When SrMnSbO₆ (#149) is calculated with r²SCAN+U, the volume is 13.7 Å³ per atom. We ran r²SCAN+rVV10 on Sn₅Sb₄Te (#71) and found that its volume is 28.9 Å³ per atom. We ran r2SCAN meta-GGA on ScPd₂Au (#59) and found that its volume is 16.5 Å³ per atom. We ran r²SCAN+rVV10 on Cs₃Pb₂Cl₉ (#164) and found that its volume is 31.9 Å³ per atom. When CaZn2(OH)6·2H2O (P21/c) is calculated with r2SCAN meta-GGA, the volume is 9.2 Å³ per atom. We ran r2SCAN meta-GGA on BaLaScO₄ (#107) and found that its volume is 15.3 Å³ per atom. When KPb₂CrBr₈ (#10) is calculated with r²SCAN+U+rVV10, the volume is 33.0 Å³ per atom. When Zr₃Al (#59) is calculated with r2SCAN meta-GGA, the volume is 21.2 Å³ per atom. Experiment gives Zr3Al (Pm-3m) a volume of 21.18 Å³/atom (diffraction). We ran r²SCAN+U on orthorhombic Pr₂NiO₄ (#64) and found that its volume is 13.3 Å³ per atom. Experiment gives it a volume of 13.16 Å³/atom (diffraction). When RbAgHfTe₃ (#11) is calculated with r²SCAN+rVV10, the volume is 31.8 Å³ per atom. In experiments on RbAgHfTe3 (P21/m), the volume is 31.51 Å³/atom (diffraction). We ran r2SCAN meta-GGA on YPdPtAu (#47) and found that its volume is 17.8 Å³ per atom. We ran r²SCAN+rVV10 on BaSnBi (#71) and found that its volume is 37.7 Å³ per atom.